First-principles data

## Pb3Zn5S8 (P3m1), on the lattice of Pb3Cd5S8
HSE06 hybrid DFT results
calculated bandgap: 1.10 eV

## SrCu3InS4 (Ama2)
DFT (PBEsol) results
calculated bandgap: 0.69 eV

## Cu3AgAl3 (P1), P1 order with 42% unlike pairs
vdW-DF2 results
calculated bandgap: 0.00 eV

## Ru3Ni (P4/mmm)
PBEsol+DMFT results
calculated bandgap: 0.00 eV

## KAuPSe3 (C2/m), -1.2% uniaxial strain along [100]
ωB97X results
calculated bandgap: 6.55 eV
observed: unstrained KAuPSe3 (C2/m): band gap 1.93 eV (powder, 295 K, diffuse reflectance absorption edge)

## NaZnF3 (R3c)
BLYP+U results
calculated bandgap: 5.13 eV

## Nb16CuPt (Cmmm), +2.4% biaxial strain in the (010) plane
r2SCAN meta-GGA results
calculated bandgap: 0.00 eV

## ReRuFeAl (F-43m)
PBEsol+SOC results
calculated bandgap: 0.00 eV

## Ir2Rh4Al3Ga3 (Pmmm), +2.4% uniaxial strain along [100]
DFT-LDA results
calculated bandgap: 0.00 eV

## FeMg6Ge2 (P-62m), -4.5% biaxial strain in the (11-20) plane, other dimensions held
HSE03 results
calculated bandgap: 0.00 eV

## InGa3Al2N6 (C222), -2% biaxial strain in the (001) plane
GW (G₀W₀@PBEsol) results
calculated bandgap: 3.02 eV

## scheelite LuNbO4 (I41/a)
HSE06 hybrid DFT results
calculated bandgap: 5.50 eV

## Ta3CdN (Cmcm)
DFT (PBEsol) results
calculated bandgap: 0.00 eV

## Pb2SnS3 (Pmmn), +1% biaxial strain in the (001) plane, other dimensions held
HSE06 hybrid DFT results
calculated bandgap: 1.25 eV

## BeZnSe2 (Cm), +1.6% uniaxial strain along [010]
r2SCAN meta-GGA results
calculated bandgap: 3.04 eV

## Ta2Mo2CN3 (P3m1), +0.5% uniaxial strain along [0001]
DFT (PBEsol) results
calculated bandgap: 0.00 eV

## KFeF6 (R-3)
RS-DDH results
calculated bandgap: 5.11 eV

## LaSb2O4Cl (P4/mmm)
PBEsol+SOC results
calculated bandgap: 0.52 eV

## Y2PdMn3Ga4 (P-4m2)
HSE12 results
calculated bandgap: 0.00 eV

## In4GaAs5 (I-4)
OFR2 results
calculated bandgap: 0.00 eV
observed: Ga0.2In0.8As (alloy, F-43m): band gap 0.51 eV (film, 300 K, direct; epitaxial single crystal on (100) GaAs, n = 1e17-1e18 cm-3, electroreflectance)

## BaNiO2 (Cmcm), +1.6% biaxial strain in the (100) plane
HSE06 hybrid DFT results
calculated bandgap: 2.98 eV

## MgZn4Se4Te (Imm2)
HSE06 hybrid DFT results
calculated bandgap: 2.22 eV

## ScBiS3 (P21/m)
SOGGA11-X results
calculated bandgap: 3.51 eV

## W2CrS4Se2 (P3m1)
HSE06 hybrid DFT results
calculated bandgap: 1.07 eV

## YNi4Cd (F-43m)
r2SCAN meta-GGA results
calculated bandgap: 0.00 eV

## Hg2Zn3Se4Te (Imm2)
DFT (PBEsol) results
calculated bandgap: 0.00 eV

## orthorhombic MnAl6, -2.4% uniaxial strain along [010]
r2SCAN+rVV10 results
calculated bandgap: 0.00 eV
observed: unstrained MnAl6 (Cmcm): band gap 0 eV (metallic, no gap)

## MnO (Cm), at 2 GPa
HSE06 hybrid DFT results
calculated bandgap: 1.92 eV
observed: MnO (Fm-3m) at ambient pressure: band gap 3.6 eV (298 K)

## In2Al4As5Sb (P3m1), at 2 GPa
HSE06 hybrid DFT results
calculated bandgap: 1.31 eV

## Cs2CrF5 (P4/mmm), on the lattice of Cs2MoF5
HSE06 hybrid DFT results
calculated bandgap: 4.61 eV

## Tl2WBr6 (Fm-3m)
HSE06 hybrid DFT results
calculated bandgap: 0.00 eV

## Pb2MgZnSe4 (Pmmm)
r2SCAN+rVV10 results
calculated bandgap: 0.00 eV